formula	symmetry	system	functional	remark	top optical phonon [cm-1]	experiment
molybdenum ditelluride	-	sheet	revPBE+SOC	without LO-TO splitting	279	-
cubic zinc sulfide	-	+2% biaxial strain in (001), no Poisson relaxation	GGA-PBEsol	without LO-TO splitting	261	unstrained ZnS (F-43m): highest zone-centre phonon = 278 cm⁻¹ (at 16 K, by Raman scattering)
Ga2SeS	-	sheet	GGA-PBEsol	without LO-TO splitting	339	-
Ti2HfBa3O9	P4/mmm	-	MACE-MPA-0 (machine-learned potential)	without LO-TO splitting	724	-
cubic CsHgCl3	Pm-3m	+0.75% uniaxial strain along [110]	MACE-MPA-0 (machine-learned potential)	without LO-TO splitting	190	-
GeSi3	P3m1	+2% (10-10) biaxial strain	GFN1-xTB (tight binding)	without LO-TO splitting	429	Si0.75Ge0.25 (diamond-type random alloy, Fd-3m): highest zone-centre phonon = 502 cm⁻¹ (film, 300 K, Raman scattering)
rocksalt strontium sulfide	Fm-3m	+3% strain applied along the [001] axis	WC	without LO-TO splitting	200	unstrained SrS (Fm-3m): zone-centre TO phonon = 185 cm⁻¹
tetragonal NaTaO3	P4/mbm	-	GGA-PBEsol	without LO-TO splitting	909	-
B3NP2	Imm2	+3% (100) biaxial strain	GGA-PBEsol	without LO-TO splitting	881	-
AlBaSiH	P3m1	-2.4% (0001) biaxial strain	LDA	without LO-TO splitting	1256	-
rocksalt vanadium carbide	Fm-3m	pressurized to 15 GPa	optB88-vdW	without LO-TO splitting	581	-
Fe2PdPt	C2/m	-	MACE-MPA-0 (machine-learned potential)	without LO-TO splitting	217	-
Al2PAs	R3m	-	PBE+D3(BJ)	without LO-TO splitting	425	-
ZrHf	P-6m2	-3% (0001) biaxial strain	PET-OMat-S (machine-learned potential)	without LO-TO splitting	114	-
AlInY6N8	C2/m	uniaxial [100] strain of +1.5%, laterally clamped	PET-OMAD-S (machine-learned potential)	without LO-TO splitting	593	-
Cd2SeTe	R3m	+2% biaxial strain in (0001), no Poisson relaxation	PET-MAD-S 1.6+D3(BJ) (machine-learned potential)	without LO-TO splitting	164	-